zinc orthovanadate in #12 by HSE06 => V/N 12.6 Å³ per atom
C4 Ta1 W2 Zr1 in #12 by MACE-MPA-0 (machine-learned potential) => polycrystalline shear modulus in the Voigt-Reuss-Hill approximation 156.3 GPa, VRH Young's modulus 395.9 GPa, Poisson's ratio from the Hill-averaged bulk and shear moduli 0.266, longitudinal sound speed in the polycrystalline material 6.219 km/s, polycrystalline transverse sound velocity 3.510 km/s, Debye temperature (elastic) 518.7 K
MgPd2Ag in Fm-3m by LDA (remark: doubtful) => mean Fermi velocity ⟨v$_{F}$⟩ 9.212 10⁵ m/s
hexagonal palladium monotelluride by r²SCAN => lattice parameter along the a axis 4.184 angstrom, lattice parameter c 5.740 angstrom, calculated density 8.930 g/cm^3, mean nearest-neighbour distance 2.810 angstrom, min. Te–1NN distance 2.810 angstrom, distance from tellurium to the furthest atom in its first coordination sphere 2.810 angstrom; vs observed: a = 4.127 Å (NiAs type), density = 9.18 g/cm³ (kotulskite, nickeline type)
alpha-ThSi2-type LaSi2 in I41/amd by PBEsol => V/N 21.0 Å³ per atom
zinc thioaluminate in #164 by r2SCAN+D3(BJ) => m$_{e}$* 0.59 mₑ
TiIrO4 in P-421m by HSE06 => theoretical band gap 0.00 eV
V4TaC5 in I4/m by PBEsol (remark: without LO-TO splitting) => highest Γ-point phonon frequency 756 cm-1
Cd1 Hg1 S1 Se1 in #156, (0001) biaxial strain, ε = -1.6% by PBEsol => wavenumber of the lowest-lying optical phonon at the Brillouin zone centre (negative if imaginary) 27.14 cm-1
Al1 O7 Sc1 Zn4 in #194 by MACE-MPA-0 (machine-learned potential) => polycrystalline shear modulus in the Voigt-Reuss-Hill approximation 55.56 GPa, VRH Young's modulus 148.9 GPa, c$_{11}$ 237.6 GPa, c$_{12}$ 122.5 GPa, c$_{13}$ 102.7 GPa, c$_{33}$ 260.6 GPa
Hg6SSe2Te3 in Pmm2 by N12 => V/N 31.8 Å³ per atom
Cd3 S1 Se5 Zn3 in #8 by r²SCAN => V/N 25.1 Å³ per atom
Li1 O2 Sb1 in #129 by PBEsol => calculated density 5.126 g/cm^3, mean nearest-neighbour distance 2.025 angstrom, lattice parameter along the a axis 3.328 angstrom, lattice parameter c 9.399 angstrom, average distance from the Sb site to its first coordination shell 1.932 angstrom
C6 Si3 Ta2 Ti1 in #156 by optB88-vdW (remark: doubtful: the average over energy may be far from the value at the Fermi level itself, and can even change the other way) => electronic DOS in a window of about ±0.4 eV centered on the Fermi energy 0.308 states/eV per atom
Cd1 Pb2 Se1 Te2 in #139 by PBEsol => theoretical band gap 0.00 eV
ScIn3S6 in R-3 by HSE06 => theoretical minimum vertical band gap 2.244 eV
Hf3MoCo2Ge3 in Amm2 by r²SCAN => calculated density 11.41 g/cm^3, mean nearest-neighbour distance 2.532 angstrom, lattice parameter along the a axis 3.668 angstrom, b 11.25 angstrom, lattice parameter c 6.820 angstrom, mean distance between the molybdenum site and the 12 closest atoms 2.828 angstrom
Ta1 V7 in #139 by HSE12s+SOC => theoretical band gap 0.00 eV
Mg3BN3 in P4/mmm, -0.75% biaxial strain in the (100) plane by PBEsol => V/N 10.5 Å³ per atom; vs observed: unstrained Mg3BN3 (P63/mmc): volume = 12.46 Å³/atom (diffraction)
zinc metasilicate ilmenite, under uniaxial strain of +3.6% in the [0001] direction, other dimensions fixed by HSE06 (remark: doubtful) => hole effective mass (harmonic mean over directions) 1.773 mₑ
Co2 Fe3 Mn1 Pd4 in #25 by PBEsol (remark: doubtful) => electronic DOS in a window of about ±0.2 eV centered on the Fermi energy 1.077 states/eV per atom, spin polarisation in the vicinity of the Fermi level -49.67 %, maximum local spin moment 2.955 μB
4H-elemental silver in #194, [0001] axis strained uniaxially by -3% by revTPSS => electronic DOS in a window of about ±0.2 eV centered on the Fermi energy 0.270 states/eV per atom, mean Fermi velocity ⟨v$_{F}$⟩ 13.54 10⁵ m/s
O11 Sc2 Si4 in #2, [100] axis strained uniaxially by -1.6% by GW (G0W0 from HSE06) => theoretical minimum vertical band gap 7.651 eV
B19 VPt in #51 by PBEsol => electronic DOS in a window of about ±0.2 eV centered on the Fermi energy 0.980 states/eV per atom, mean Fermi velocity ⟨v$_{F}$⟩ 3.147 10⁵ m/s